crystal; symmetry; system; method; remark; result; measured
ordered BCl1.5I1.5; P-6; at p = 1 GPa; r2SCAN+D3(BJ); -; calculated electronic band gap 2.79 eV; -
Co2Si; Fm-3m; (001)-plane biaxial strain: +2%; DFT (PBEsol); -; "DOS within ~0.2 eV of EF 1.438 states/eV per atom; Fermi velocity averaged over the Fermi surface 2.965 10⁵ m/s; near-EF spin polarization -39.71 %; maximum site-projected spin moment 0.289 Bohr magnetons; strain-induced change in total energy 8.654 meV atom⁻¹; average of the two in-plane principal stresses (tension taken as positive) 5.760 GPa"; -
BaSrPdAg; Amm2; -1% biaxial strain in the (001) plane; PET-OMat-S (machine-learned potential); -; "strain-induced change in total energy 1.009 meV atom⁻¹; average of the two in-plane principal stresses (tension taken as positive) -0.493 GPa"; -
MoTaN; P4/nmm; keeping the ZrTaN lattice; DFT (PBEsol); -; ρ0λ along c 14.06 10⁻¹⁶ Ω m²; -
ZnPt2In; Pmm2; -; DFT-LDA; -; cell volume per atom 15.3 Å³ per atom; -
LaZnIn2; P4/mmm; -; AM05; -; cell volume per atom 24.4 Å³ per atom; -
SrNi2In2; I4/mmm; -; r2SCAN meta-GGA; -; "crystallographic density Dx 6.948 g/cm^3; avg. NN distance rNN 2.662 Å; cell parameter a 4.419 Å; lattice constant c 10.64 Å; Ni-site bond length averaged over the 5 nearest neighbours 2.601 Å"; -
GeSi8C; R3m; -; DFT (PBEsol); -; cell volume per atom 18.3 Å³ per atom; -
Ti2ZnGa; P4/mmm; -; DFT-LDA; -; ΔEf -0.42 eV per atom; -
Zr2VCN2; Cm; -; PET-OMat-S (machine-learned potential); -; K0 219 GPa; -
PdIn2; I4/mcm; (100) biaxial strain, ε∥ = +1.6%, ε⊥ = 0; MS0; doubtful; DOS within ~0.2 eV of EF 0.365 states/eV per atom; -
ScPd2Cu; I4/mmm; -; DFT (PBEsol); doubtful; unscreened plasma frequency along c 5.952 eV; -
Ta3NbW2Mo2; Pmm2; -; r2SCAN meta-GGA; -; ΔEf -0.13 eV per atom; -
CuIr3; Cmmm; -; MS1; -; DOS within ~0.4 eV of EF 1.302 states/eV per atom; -
rhombohedral double perovskite Ba2BiSbO6; -; (0001)-plane biaxial strain: +2%; r2SCAN meta-GGA; -; cell volume per atom 16.1 Å³ per atom; unstrained Ba2BiSbO6 (R-3): volume = 15.66 Å³/atom (diffraction)
Ca2SiO4; Fddd; -; HSE06 hybrid DFT; -; "calculated direct band gap 6.212 eV; GH 49.11 GPa; Hill Young's modulus EH 127.4 GPa; polycrystalline Poisson's ratio ν (Hill average) 0.297; longitudinal wave velocity of the polycrystalline aggregate 7.409 km/s; polycrystalline shear wave velocity 3.978 km/s"; Ca2SiO4 (phase not stated): Young's modulus = 140 GPa
CsTlI2; R3m; -; r2SCAN+SOC; -; cell volume per atom 50.4 Å³ per atom; -
CaZrN2; R-3m; -; DFT (PBEsol); -; "GH 132.2 GPa; Hill Young's modulus EH 317.0 GPa; elastic stiffness coefficient c11 376.2 GPa; elastic stiffness coefficient c12 88.00 GPa; elastic stiffness coefficient c13 76.40 GPa"; -
Ti3RhCo2; P4/mmm; -; r2SCAN meta-GGA; -; "DOS within ~0.2 eV of EF 0.751 states/eV per atom; near-EF spin polarization 51.57 %; maximum site-projected spin moment 1.490 Bohr magnetons"; -
LaPtSi3; Fmm2; -; PET-OMat-S (machine-learned potential); -; cell volume per atom 18.5 Å³ per atom; -
Ca2InO3Cl; P4/nmm; -; r2SCAN+D3(BJ); -; hole effective mass (harmonic mean over directions) 0.853 m₀; -
Sc3AlO6; R-3; -; TM; -; calculated electronic band gap 4.48 eV; -
half-Heusler ZrNiGe; F-43m; (001)-plane biaxial strain: +1.5%; DFT-LDA; -; "strain-induced change in total energy 6.609 meV atom⁻¹; average of the two in-plane principal stresses (tension taken as positive) 4.532 GPa"; -
Cd2Ge2P3As; C2; -; HISS; -; electron effective mass 0.11 m₀; -
ZrAu; P4/nmm; -; r2SCAN meta-GGA; -; electrical resistivity at 300 K 15.8 μΩ-cm; -
CoBiSe; Pmn21; on the lattice of CoBiTe; PET-OMat-S (machine-learned potential); -; lowest Γ-point phonon frequency excluding acoustic modes (imaginary reported as negative) 67.77 cm-1; -
FeB-type TiSi; -; -; HSE06 hybrid DFT; without LO-TO splitting; top zone-centre optical mode 473 cm-1; -
Y4Pb7Ge; Cm; -; DFT (PBEsol); -; "polycrystalline shear wave velocity 1.846 km/s; elastic Debye temperature θD 204.8 K"; -
La2TaNbSe8; C2; -; DFT (PBEsol); -; "GH 22.54 GPa; Hill Young's modulus EH 60.27 GPa; polycrystalline Poisson's ratio ν (Hill average) 0.337; longitudinal wave velocity of the polycrystalline aggregate 3.795 km/s; polycrystalline shear wave velocity 1.882 km/s; elastic Debye temperature θD 213.0 K"; -
ordered YSb0.2P0.8; Immm; -; r2SCAN meta-GGA; -; "cell parameter a 4.070 Å; lattice parameter b 5.818 Å; lattice constant c 20.52 Å; crystallographic density Dx 4.716 g/cm^3; avg. NN distance rNN 2.843 Å"; -
ScNbO4; C2/m; -; HSE06 hybrid DFT; -; "cell parameter a 12.85 Å; lattice parameter b 3.889 Å; lattice constant c 6.833 Å; crystallographic density Dx 4.107 g/cm^3; avg. NN distance rNN 1.922 Å; conventional-cell β 107.1 deg"; -
Sr2AgO2Cl; R-3m; -; r2SCAN meta-GGA; -; electron effective mass 0.68 m₀; -